Calculated properties

LDA predicts that tetragonal platinum copper antimonide (Pt6CuSb) (P4/mmm) (P4/mmm-ordered, unlike-pair fraction 67%) has a computed energy band gap of 0.00 eV. HSE predicts that hexagonal nickel copper germanide (NiCu6Ge) (P-6m2) has a computed energy band gap of 0.00 eV. Experimentally, unstrained Ga2Se3 (β, Cc) has a band gap of 2.04 eV (77 K, indirect, electroabsorption). LDA gives monoclinic Ga2Se3 (-2% uniaxial strain parallel to [001]) a computed energy band gap of 0.98 eV. evGW0@PBEsol gives tetragonal ordered SrZr0.5Ti0.5O3 (P4/mmm) a computed energy band gap of 4.11 eV. HSE predicts that rhombohedral ZnGaAsS (R3m) (-0.8% (0001) biaxial strain) has a computed energy band gap of 1.84 eV. GGA-PBEsol gives tetragonal LiBGeS4 (I-4) (I-4-ordered, unlike-pair fraction 78%) a computed energy band gap of 1.50 eV. SG4 predicts that monoclinic C2H8CdI2N4Te2 (P2_1/c) has a computed energy band gap of 2.37 eV. HSE gives monoclinic palladium indium tin antimonide (Pd4In2SnSb) (Pm) a computed energy band gap of 0.00 eV. In experiments on CuCrS2 (R3m), the band gap is 0.83 eV (nanostructure, UV-vis-NIR absorption). GGA-PBEsol predicts that rhombohedral copper chromium sulfide (CuCrS2) (R3m) has a computed energy band gap of 0.00 eV. Experiment gives NiSi (Pnma) a band gap of 0 eV (metallic, no gap). HISS predicts that NiSi (C2/m) has a computed energy band gap of 0.00 eV. r2SCAN+rVV10 predicts that NiAs-type NbS (P63/mmc) has a computed energy band gap of 0.00 eV. HSE predicts that AgSbF6 (Fm-3m) has a computed energy band gap of 3.33 eV. Experimentally, Ga0.6In0.4As (alloy, F-43m) has a band gap of 0.9 eV (polycrystal, direct, n-type, extrapolated to 0 K, optical absorption). HSE predicts that In2Ga3As5 (Imm2) (+2% biaxial strain in the (001) plane) has a computed energy band gap of 0.58 eV. optB88-vdW gives trigonal Ta-Nb compound Ta4Nb5 (P-3m1) a computed energy band gap of 0.00 eV. HISS+SOC predicts that triclinic C6H5BrN2 (P-1) (P = 2 GPa) has a computed energy band gap of 3.37 eV. PBEsol0 predicts that Ti6In2O (Fm-3m) (remark: doubtful) has a computed energy band gap of 1.06 eV. PBE0@PBE predicts that monoclinic ordered Ga0.5Al0.5Sb (Cm) has a computed energy band gap of 1.52 eV. SG4 predicts that triclinic C6H6N2O2Te (P-1) has a computed energy band gap of 2.12 eV. When Mo5Ge3 (I4/mcm) is measured, the band gap is 0 eV (metallic, no gap). PBEsol+DMFT gives tetragonal molybdenum germanide (Mo5Ge3) (I4/mcm) a computed energy band gap of 0.00 eV. PBE0 predicts that tetragonal Ca2TeSe2 (I4/mmm) has a computed energy band gap of 1.59 eV. HSE gives MgBeZn4S6 (Cm) (+1% uniaxial strain along [100]) a computed energy band gap of 3.82 eV. r²SCAN gives tetragonal lithium manganese antimonide (LiMnSb) (P4/nmm) (remark: not the ground state) a computed energy band gap of 0.00 eV. When unstrained USn3 (Pm-3m) is measured, the band gap is 0 eV (a metal, no gap). GGA-PBEsol predicts that USn3 (P4/mmm) (+1.5% biaxial strain in the (110) plane) has a computed energy band gap of 0.00 eV. HSE06+D3(BJ) gives TaSe5 (Cmcm) (+0.5% biaxial strain in the (100) plane) a computed energy band gap of 0.00 eV.